First-principles data

BaUO3Br (space group I4mm) by r2SCAN+rVV10 -> computed smallest direct gap 1.33 eV
KBF4 (space group R3m) by hybrid DFT (HSE06) -> computed smallest direct gap 10.52 eV
manganese oxyhydroxide (space group Cm) by r2SCAN+U -> computed smallest direct gap 1.78 eV
double perovskite Ba2ZnMoO6 by r2SCANh -> computed smallest direct gap 3.54 eV, theoretical density 6.67 g/cm³, decomposition energy (negative if stable) -5 meV/atom
thorium rhodium arsenide ThRhAs (space group F-43m) by hybrid DFT (HSE06) -> computed smallest direct gap 1.35 eV
Li7MgN3 (space group R-3m) by hybrid DFT (HSE06) -> computed smallest direct gap 3.27 eV
hexagonal lanthanum bromide by hybrid DFT (HSE06) -> computed smallest direct gap 4.65 eV [measured: band gap 5.3 eV]
thorium nickel arsenide Th3Ni3As4 (space group I-43d) by hybrid DFT (HSE06) -> computed smallest direct gap 1.62 eV
Li12O5(O2) (space group Cmmm) by hybrid DFT (HSE06) -> computed smallest direct gap 5.81 eV
KTiBr5 (space group R32) by hybrid DFT (HSE06) -> computed smallest direct gap 2.88 eV
Li2BaO(O2) (space group P4/mmm) by DFT (r2SCAN) -> computed smallest direct gap 3.16 eV
Mg4TiGe3O12 (space group P1) by hybrid DFT (HSE06) -> computed smallest direct gap 5.15 eV, theoretical density 4.16 g/cm³, decomposition energy (negative if stable) 23 meV/atom
copper manganese fluoride Cu4Mn5F18 (space group P1) by DFT (r2SCAN) -> computed smallest direct gap 0.33 eV
Cs5(O2)F5 (space group C2/m) by HSE06+D3 -> computed smallest direct gap 3.69 eV, theoretical density 4.11 g/cm³, decomposition energy (negative if stable) 61 meV/atom
rhombohedral lanthanum cobaltite by r2SCANh -> computed smallest direct gap 1.91 eV, theoretical density 7.48 g/cm³ [measured: band gap 0.3 eV (at an unstated temperature, by optical conductivity), density 7280 kg/m³ (298 K, from lattice constants)]
mercury beryllium chromium fluoride HgBeCrF4 (space group P4_2/mmc) by r2SCAN+rVV10 -> computed smallest direct gap 2.02 eV
CaRh2O4 (space group Pnma) by hybrid DFT (HSE06) -> computed smallest direct gap 2.80 eV, theoretical density 6.87 g/cm³
KCaPdSb (space group Pnma) by hybrid DFT (HSE06) -> computed smallest direct gap 0.82 eV
strontium lanthanum technetium nitride SrLaTcN4 (space group Pnma) by hybrid DFT (HSE06) -> computed smallest direct gap 2.74 eV
Rb2CdSiTe4 (space group I-42m) by hybrid DFT (HSE06) -> computed smallest direct gap 2.02 eV
radium strontium iodide RaSrI4 (space group I4_1/amd) by HSEsol -> computed smallest direct gap 4.15 eV, theoretical density 5.06 g/cm³, decomposition energy (negative if stable) 31 meV/atom
Ba3Er4O9 (space group R3) by hybrid DFT (HSE06) (remark: 4f levels left out) -> computed smallest direct gap 5.16 eV
LaOS (space group Cmce) by hybrid DFT (HSE06) -> computed smallest direct gap 3.05 eV
trisodium phosphate (space group Pmn2_1) by hybrid DFT (HSE06) -> computed smallest direct gap 5.80 eV
KLi(OH)2·H2O (space group Cc) by hybrid DFT (HSE06) -> computed smallest direct gap 6.23 eV
PbLuCuS3 (space group P21/m) by hybrid DFT (HSE06) -> computed smallest direct gap 2.33 eV
lithium barium magnesium telluride Li2BaMg2Te4 (space group C2/m) by HSEsol -> computed smallest direct gap 2.88 eV, theoretical density 4.18 g/cm³, decomposition energy (negative if stable) 54 meV/atom
lithium nickel aluminum oxide Li2NiAl2O5 (space group Cm) by DFT (r2SCAN) -> computed smallest direct gap 3.18 eV
bismuth telluroiodide (space group P3m1) by HSE06+D3 -> computed smallest direct gap 1.56 eV, computed fundamental gap including spin–orbit effects 0.24 eV, theoretical density 7.21 g/cm³, decomposition energy (negative if stable) -21 meV/atom [measured: optical gap 0.46 eV (E parallel to c, possibly direct transition), density 6.91 g/cm³ (experimental density); BiTeI (P-3m1): band gap 0.38 eV]
Mn2TlSbTe (space group P3m1) by DFT (r2SCAN) -> computed smallest direct gap 1.21 eV
BaPtH6 (space group R-3m) by DFT (r2SCAN) -> computed smallest direct gap 3.57 eV
potassium aluminum telluride KAlTe2 (space group C2/c) by DFT (r2SCAN) -> computed smallest direct gap 2.70 eV